First-principles data

With PBEsol, we obtain for WCo₂ intermetallic in Fd-3m, No. 227 (ferromagnetic) a lattice parameter along the a axis of 6.529 Å, a theoretical density of 14.40 g/cm3 and a mean distance to the closest neighbouring atom of 2.441 Å. Calculations on C17H10FN3O2 in P-1 (at 3 GPa) with DD-r²SCANH yield a theoretical min. direct gap of 3.876 eV. Calculations on TiSTe in P3m1, No. 156 with r²SCAN+rVV10 yield an atomic volume of 23.7 Å³ per atom. Calculations on Zr₂Ti₃Cr intermetallic in R-3m, No. 166 with LDA yield a theoretical band gap of 0.00 eV. With vdW-DF2, we obtain for Ta7Ru in I4/mmm a mean density of states in a window of roughly ±0.2 eV centred on EF of 0.956 states/eV per atom. With r²SCAN+rVV10, we obtain for Ta₅WFe₄ intermetallic in P4/mmm, No. 123 (under 3 GPa pressure) a magnetic moment of 0.40 μ_B/atom. With PBEsol, we obtain for the titanium chromium aluminum carbide TiCr₂AlC₂ in P6₃/mmc, No. 194 (under uniaxial strain of +1% in the [0001] direction) an atomic volume of 10.6 Å³ per atom. Calculations on Ti₂MnRh₂CoAl₂ in P-4m2, No. 115 with r²SCAN yield a theoretical band gap of 0.00 eV. Calculations on Fe₅Pt₄Ni intermetallic in Pmmm, No. 47 (+1.2% biaxial strain parallel to (001)) with r²SCAN yield an atomic volume of 13.6 Å³ per atom. Calculations on CsTlIn₂ICl₃ in Pm, No. 6 with PBEsol yield an atomic volume of 36.2 Å³ per atom. Calculations on trirutile-type MgTa₂O₆ (under uniaxial strain of -3% in the [110] direction) with HSE06+BSE yield a lowest direct exciton binding energy of 0.470 eV and a refractive index at 589 nm including excitonic effects of 2.323. In experiments on unstrained MgTa2O6 (P42/mnm), the refractive index is 2.18 (along c, direct focusing in a polarizing microscope). Calculations on Sr₄TiGeO₈ in Cmmm, No. 65 with LAK (remark: doubtful: it includes the strain energy of another functional's geometry) yield a formation enthalpy of -3.06 eV/atom. Calculations on Na₂H₄ScO₄Cl in P4/nmm, No. 129 with MACE-MPA-0+D3(BJ) (machine-learned potential) yield a modulus of rigidity (Hill average) of 8.21 GPa, a Young's modulus E in the Hill approximation of 22.51 GPa, an elastic stiffness c11 of 31.28 GPa, an elastic stiffness c12 of 26.93 GPa, an elastic stiffness c13 of 26.68 GPa and an elastic stiffness c33 of 40.28 GPa. With HSE06, we obtain for layered LiNbO₂ (under uniaxial strain of +3% in the [1-100] direction) an average transverse strain of -0.515 %. With MACE-MPA-0 (machine-learned potential), we obtain for L12 VPt₃ an atomic volume of 15.1 Å³ per atom. Experimentally, it has a volume of 14.59 Å³/atom (diffraction). Calculations on the zirconium iron arsenide Zr₂FeAs₂ in P6₃/mmc, No. 194 with SevenNet-l3i5 (machine-learned potential) (remark: doubtful: it relaxed to a cell whose proportions differ from the given one's by over 8%) yield an atomic volume of 17.9 Å³ per atom.